DFT results

Calculations on TmScPt6B2 (P4mm) with PBE yield a shear modulus G of 47.4 GPa and a Young's modulus of elasticity of 131 GPa.
Calculations on Li2GeC3Br4 (P3m1) with r²SCAN+rVV10 yield a ΔEf of -0.81 eV/atom.
Calculations on RbLi2BO3 (R32) with r²SCAN yield a magnetic moment of 0.00 μB per atom.
With r²SCAN, we obtain for PbFCl-type EuOCl (P4/nmm) a largest atom-resolved magnetic moment of 6.00 Bohr magnetons, a μ_0M_s of 1.31 T, a magnitude of the spin polarization at the Fermi level of 100 % and a magnetic energy difference ΔE = E_other − EFM (lowest-energy other order) of 1 meV per magnetic atom.
With HSE06, we obtain for BaCuTeF (P4/nmm) a calculated energy band gap of 2.01 eV. In the lab, it shows a band gap of 2.3 eV.
Calculations on LiCaSb (P63/mmc) with r²SCAN yield a magnetic moment of 0.00 μB per atom.
With HSEsol, we obtain for KTaS3 (Cmc21) a magnetic moment of 0.00 μB per atom.
Calculations on Ta4WNi2Os (Pmma) with PBE yield a V/N of 15.6 Å³ per atom.
With r²SCAN, we obtain for ThIrGe (Pnma) a ΔEf of -0.97 eV/atom.
Calculations on Ca2Al2O5 (Ima2) with HSE06 yield a calculated smallest direct gap of 5.34 eV, a calculated density of 3.50 g/cm^3 and an energy above the convex hull of competing phases of 13 meV per atom. As measured, it has a density of 3480 kg/m³ (orthorhombic, prepared at 2500 MPa, X-ray density).
With r²SCAN+rVV10, we obtain for Rb2MgSb4O12 (C2/m) a shear modulus G of 25.4 GPa and a Young's modulus of elasticity of 66.5 GPa.
Calculations on TlBe2(BO3)F2 (R32) with HSE06 yield a calculated smallest direct gap of 6.48 eV.
Calculations on Li2BaTe2 (Pnma) with r²SCAN+rVV10 yield a magnetic moment of 0.00 μB per atom.
With HSE06, we obtain for Sillén-type BaBiO2Br (Cmcm) a calculated smallest direct gap of 4.28 eV.
Calculations on Cs3GaPb4 (Cmcm) with r²SCAN yield a ΔEf of -0.30 eV/atom.
Calculations on ZrMnIr2 (Fm-3m) with PBEsol yield a V/N of 15.6 Å³ per atom.